Crystal  Space group  Case  Functional  Remark  Result  lab value
elpasolite Cs2LiLuCl6  -  (111) face  r2SCAN  -  energy of adsorption of CO using the density functional chosen for this attempt -0.24 eV  -
CsPd4Ge2Si  P4/mmm  -  r2SCAN  -  bulk modulus B0 57 GPa  -
Y3Pd6Al2  Im-3m  -  r2SCAN  -  ρ 7.60 g/cm³; energy relative to the most stable decomposition products 35 meV atom⁻¹; cohesive energy 4.93 eV per atom; density of states at the Fermi level 0.51 per eV per atom  -
Re17OsGeAs41  Cm  -  r2SCAN+rVV10  -  magnetic moment 0.0 μB per atom  -
WN2  Pa-3  -  r2SCAN  -  ρ 11.40 g/cm³; energy relative to the most stable decomposition products 705 meV atom⁻¹; cohesive energy 5.61 eV per atom; density of states at the Fermi level 0.32 per eV per atom  WN2 (phase not stated): density 7.7 g/cm³ (298 K)
Cu3In3Al2As2Se6  I-43m  -  r2SCAN+rVV10  -  ρ 5.30 g/cm³; energy relative to the most stable decomposition products 27 meV atom⁻¹; cohesive energy 3.69 eV per atom  -
TlHoO2  R-3m  -  HSE06  4f levels left out  computed electronic band gap 2.2 eV  -
KSn2Sb2  R-3m  -  r2SCAN  -  average volume per atom 34 Å³/atom  -
tetragonal CsAuI3 perovskite  I4/mmm  (114) face  r2SCAN+rVV10  may be polar  surface energy σ 0.3 J/m²  -
VWSn  P4/nmm  -  r2SCAN  -  average volume per atom 19 Å³/atom  -
Mn3FeCo4  P4/mmm  -  r2SCAN  -  bulk modulus B0 205 GPa  -
Pd2AuAl  P4/mbm  -  r2SCAN  -  ρ 11.94 g/cm³; energy relative to the most stable decomposition products 34 meV atom⁻¹; cohesive energy 4.40 eV per atom; density of states at the Fermi level 0.17 per eV per atom  -
NbB2  P-3m1  -  PBEsol  -  magnetic moment 0.0 μB per atom  -
ordered MgHf0.9375Ti0.0625N2  P-4m2  -  r2SCANh  -  computed electronic band gap 1.7 eV  -
Y3Cu4Si4  Pmmn  (001) face  r2SCAN  -  vacuum work function 2.9 eV  -
LiCrGeO4  P4_122  -  r2SCAN+U  -  ρ 4.84 g/cm³; energy relative to the most stable decomposition products 15 meV atom⁻¹  LiCrGeO4 (spinel, Fd-3m): density 4.72 g/cm³ (X-ray density)
CaSc7In8Te16  C2/m  -  r2SCAN+rVV10  -  G 23 GPa; Young's modulus 59 GPa  -
Ca14Ti13H2O39  Pm  -  r2SCAN  -  ΔHf -3.3 eV per atom  -
BaCaTh10P12  P63/mmc  -  r2SCAN  -  ΔHf -1.7 eV per atom  -
orthorhombic GeS  Pnma  -  r2SCAN  -  electronic dielectric permittivity εel (r2SCAN meta-GGA) 10.62  electronic permittivity 14.8 (along c)
NiSi2  Fm-3m  -  PBEsol  -  ΔHf -0.5 eV per atom  formation enthalpy -92.9 kJ/mol (298 K)
tetragonal SrTiO3  I4/mcm  -  HSE06  -  computed electronic band gap 3.4 eV  band gap 3.25 eV (perovskite, single crystal, 8 K, time-gated photoluminescence)
AlTa52Se27  I4  -  r2SCAN+D4  -  magnetic moment 0.0 μB per atom  -
AlAsO4  P2/c  -  r2SCAN  -  G 157 GPa; Young's modulus 389 GPa  -